La3SnO (space group Pm-3m, no. 221), -1.6% equibiaxial strain in (001) | DFT (PBEsol) | calculated band gap Eg: 0.00 eV
Cd3Zn3S2Se4 (space group P3m1, no. 156), -0.8% axial strain in the [1-100] direction | M06-SX | calculated band gap Eg: 1.85 eV
Li3N (space group Pm-3m, no. 221), [001] axis strained by +2%, remaining dimensions unchanged | HSE06 hybrid DFT | calculated band gap Eg: 1.63 eV [measured: unstrained Li3N (P6/mmm): band gap 2.2 eV (300 K)]
monoclinic InSe (space group C2/m), +2.25% shear strain between [010] and [100] | DFT-LDA | calculated band gap Eg: 0.85 eV [measured: unstrained InSe (phase not stated): band gap 1.25 eV]
MgV4GaC2 (space group P-6m2, no. 187) | HSE06 hybrid DFT | calculated band gap Eg: 0.00 eV
MgPb3SnS5 (space group R3m, no. 160), -1.2% axial strain in the [0001] direction | PBE0-1/3 | calculated band gap Eg: 1.50 eV
ScPtPd2 (space group P4/mmm) | SCAN | calculated band gap Eg: 0.00 eV
orthorhombic tridymite (SiO2) (space group C222_1, no. 20) | HISS | calculated band gap Eg: 8.38 eV [measured: SiO2 (phase not stated): band gap 8.8 eV]
Ca4SSe2Te (space group P-4m2, no. 115) | HSE06 hybrid DFT | calculated band gap Eg: 3.65 eV
In2Al5As4Sb3 (space group R3m, no. 160), keeping the Ga2Al5As4Sb3 lattice | DFT-LDA | calculated band gap Eg: 0.00 eV
Sc3AlN4 (space group Pm-3m, no. 221), -0.75% axial strain in the [001] direction | HSE06 hybrid DFT | calculated band gap Eg: 1.42 eV
BaMgSi3 (space group I-4m2, no. 119) | AM05 | calculated band gap Eg: 0.00 eV
Cu2Au2Ag (space group C2/c, no. 15), +0.75% equibiaxial strain in (001) | HSE06 hybrid DFT | calculated band gap Eg: 0.00 eV
Ta5Pt3 (space group Cmmm, no. 65) | DFT (PBEsol) | calculated band gap Eg: 0.00 eV
ScInAlN3 (space group P3m1, no. 156), at 2 gigapascals | HSE06 hybrid DFT | calculated band gap Eg: 2.88 eV
CoRu2Cu (space group P4/mmm, no. 123) | PBEsol+DMFT | calculated band gap Eg: 0.00 eV
TiSiC2 (space group P3m1, no. 156), at 9 gigapascals | r2SCAN meta-GGA | calculated band gap Eg: 1.20 eV
ZnAl2GeN4 (space group I-42m, no. 121) | r2SCANh | calculated band gap Eg: 4.12 eV
ZnSnO3 (space group Amm2, no. 38), keeping the ZnGeO3 lattice | DFT (PBEsol) | calculated band gap Eg: 0.34 eV [measured: unstrained ZnSnO3 (R-3): optical gap 3.7 eV (at an unstated temperature, by optical absorption)]
SnZrCl6 (space group R-3, no. 148), keeping the SnZrBr6 lattice | AM05 | calculated band gap Eg: 2.36 eV
Cu2CaGeTe4 (space group I-42m, no. 121), -0.8% equibiaxial strain in (100) | r2SCAN meta-GGA | calculated band gap Eg: 0.78 eV
Ir4P4Te3S (space group R3, no. 146), under biaxial strain of +3% in the (0001) plane, other dimensions fixed | HSE06 hybrid DFT | calculated band gap Eg: 1.58 eV
CO2 (space group P4_2/mnm, no. 136), at 4 gigapascals | DFT-LDA | calculated band gap Eg: 6.37 eV
NbMoV4 (space group I-4m2, no. 119) | r2SCAN+SOC | calculated band gap Eg: 0.00 eV